Calculated properties

Task: estimate the HSE06 result for MnMgCu9RbSb4S13 [C2].
Answer: volume per atom 21.2 A^3/atom

Q: What does r2SCAN+U give for CoF2 [Fm-3m]?
A: The volume per atom is 10.3 A^3/atom.
In experiments on CoF2 (P42/mnm), the volume is 11.68 Å³/atom (diffraction).